Calculated properties

tetragonal bismuth chloride oxide (P4/nmm, tetragonal) / r2SCAN+D4 / volume per atom 18.7 Å³ per atom; vs experiment: volume 18.59 Å³/atom (diffraction)